We ran PBE+U on Bi₂Fe₂Ni₂O₉ (space group No. 14) and found that its formation energy from the elements is -1.38 eV/atom. When CHf₄N₄Zr (space group No. 160) (+2.4% uniaxial strain along [1-100], other dimensions held) is calculated with DFT (PBE), the density of states within about 0.2 eV of the Fermi energy is 0.310 states/eV per atom, the strain energy per atom is 8.980 meV atom⁻¹ and the uniaxial stress (tension positive) is 10.01 GPa. When Mg4GeSiO8 (space group I-4) is calculated with SevenNet-0 (machine-learned potential) (remark: without LO-TO splitting), the ω_max(Γ) is 875 cm^-1. We ran HSE06 hybrid DFT on MoSTe (space group P3m1) (+2% biaxial strain in the (0001) plane, other dimensions held) (remark: doubtful: the step to a band edge, which was taken from another method's bands, may not hold here) and found that its calculated Eg is 0.00 eV. We ran DFT (PBE) on ilmenite-type ZnSnO3 (space group R-3) and found that its density ρ is 6.467 g/cm^3, its mean NN distance is 2.055 Å, its lattice parameter a is 5.375 Å, its c is 14.29 Å and its mean Sn-site bond distance (CN = 6) is 2.107 Å. In experiments on it, a = 5.284, c = 14.091 Å (ilmenite, powder X-ray diffraction). We ran PBEsol+D3(BJ) on AlN (space group F-43m) (+1.5% uniaxial strain along [111]) and found that its average volume per atom is 10.5 Å3/atom. Measurements on unstrained AlN (P63mc) find a volume of 10.43 Å³/atom (diffraction). When Ho3Ni2Al9 (space group Immm) is calculated with DFT (PBE) (remark: 4f levels left out), the calculated gap between occupied and unoccupied bands at the sampled k-points (may overestimate the band gap, reported as 0 below 0.1 eV) is 0.00 eV. We ran r2SCAN meta-GGA on Fe₃Ni₃Pt₂ (space group No. 47) and found that its density of states within about 0.2 eV of the Fermi energy is 0.515 states/eV per atom, its spin polarisation near the Fermi level is -42.10 % and its largest local magnetic moment (spin contribution) is 3.174 Bohr magnetons. When Mn2CuTa2O8 (space group P-1) is calculated with r2SCAN meta-GGA, the largest local magnetic moment (spin contribution) is 4.480 Bohr magnetons. We ran DFT (PBE) on wurtzite gallium mononitride (-0.75% biaxial strain in the (0001) plane) and found that its static dielectric constant κ is 10.7. When unstrained GaN (hexagonal, P63mc) is measured, the static permittivity is 9 (298 K). We ran DFT-LDA on MgO₂Pb (space group No. 38) and found that its hole effective mass (harmonic mean over directions) is 0.718 m_e. When LiNa₂S₆Sc₃ (space group No. 10) (at 5 GPa) is calculated with DFT (PBEsol), the calculated Eg is 0.00 eV. When NbO₈Ti₂W (space group No. 6) (-1.5% biaxial strain in the (001) plane, other dimensions held) is calculated with DFT-LDA, the density of states within about 0.4 eV of the Fermi energy is 0.392 states/eV per atom, the strain energy per atom is 8.651 meV atom⁻¹ and the ⟨σ∥⟩ (tension positive) is -8.846 GPa. When NiCu2 (space group I4/mmm) is calculated with revPBE, the formation energy from the elements is 0.03 eV/atom. When CdGaInS₄ (space group No. 16) is calculated with PBEsol+D3(BJ), the hole effective mass (harmonic mean over directions) is 0.420 m_e, the polycrystalline shear modulus in the Voigt-Reuss-Hill approximation is 19.87 GPa, the polycrystalline Young's modulus (Hill) is 52.51 GPa, the Poisson's ratio (Voigt–Reuss–Hill average) is 0.321 and the longitudinal sound speed in the polycrystalline material is 4.108 km/s. We ran SevenNet-l3i5 (machine-learned potential) on Ga4Se3Te3 (space group P2/m) (remark: doubtful: it includes the strain energy of another functional's geometry) and found that its formation energy from the elements is -0.29 eV/atom. When MgO (space group Fm-3m) is calculated with DFT-LDA, the calculated Eg (direct) is 5.017 eV. In the lab, it shows a band gap of 7.77 eV (reflectance). When GeSi (space group No. 38) (-1.2% biaxial strain in the (100) plane) is calculated with Tersoff (force field) (remark: without LO-TO splitting), the ω_max(Γ) is 518 cm^-1. In the lab, Si0.5Ge0.5 (diamond-type random alloy, Fd-3m) shows a highest zone-centre phonon of 490 cm⁻¹ (film, 300 K, Raman scattering). We ran CHGNet 0.3.0 (machine-learned potential) on AlRe₂V (space group No. 216) (+3% uniaxial strain along [001], other dimensions held) and found that its strain energy per atom is 7.616 meV atom⁻¹ and its uniaxial stress (tension positive) is 5.321 GPa. When SiSnTe (space group No. 129) (+2.4% biaxial strain in the (001) plane, other dimensions held) is calculated with r2SCAN+rVV10 (remark: doubtful), the strain energy per atom is 13.28 meV atom⁻¹. When Fe3Co3Pb2C2 (space group P-4m2) is calculated with PET-OMat-S (machine-learned potential), the average volume per atom is 11.9 Å3/atom. When AlMn (space group Pm-3m) is calculated with DFT (PBEsol) (remark: not the ground state), the formation energy from the elements is -0.09 eV/atom. As measured, AlMn (phase not stated) has a formation enthalpy of -43.4 kJ/mol. When NiAs-type titanium monosulphide (+3% uniaxial strain along [11-20], other dimensions held) is calculated with LAK, the calculated Eg is 0.00 eV. When RbLaS2 (space group R-3m) (-1.2% biaxial strain in the (10-10) plane) is calculated with PET-OMAD-S (machine-learned potential), the strain energy per atom is 1.531 meV atom⁻¹ and the ⟨σ∥⟩ (tension positive) is -0.746 GPa. When C₅Nb₂Ta₂W (space group No. 166) (+1% biaxial strain in the (0001) plane) is calculated with DFT (PBEsol), the calculated Eg is 0.00 eV. When FeSi-type RuSi (space group P213) is calculated with DFT (PBE), the average volume per atom is 13.3 Å3/atom. We ran DFT (PBE) on a two-dimensional crystal of indium(II) sulfide (on the lattice of InSe) (remark: without LO-TO splitting) and found that its ω_max(Γ) is 253 cm^-1. When NbTi₂ (space group No. 164) is calculated with DFT (PBE), the lattice parameter a is 2.910 Å, the c is 14.52 Å, the density ρ is 5.883 g/cm^3 and the mean NN distance is 2.872 Å. We ran DFT (PBEsol) on AgTi (space group No. 129) and found that its density of states within about 0.2 eV of the Fermi energy is 0.564 states/eV per atom and its mean magnitude of the group velocity on the Fermi surface is 4.146 10⁵ m/s. We ran DFT (PBE) on Cl₃HgK (space group No. 221) and found that its frequency of the lowest Γ-point optical mode (negative values denote imaginary frequencies) is -42.28 cm^-1. When Ba₂CaS₆W (space group No. 87) (+2% biaxial strain in the (100) plane) is calculated with DFT (PBEsol), the c is 10.46 Å, the density ρ is 4.626 g/cm^3, the mean NN distance is 2.563 Å, the shortest Ba–neighbor distance in the first coordination shell is 3.149 Å, the distance from barium to the furthest atom in its first coordination sphere is 3.518 Å and the perpendicular strain ε⊥ along the (100) normal is -2.011 %. When As₄Ga₃In (space group No. 8) (+1.6% biaxial strain in the (100) plane, other dimensions held) is calculated with DFT (PBE), the strain energy per atom is 5.424 meV atom⁻¹ and the ⟨σ∥⟩ (tension positive) is 2.143 GPa.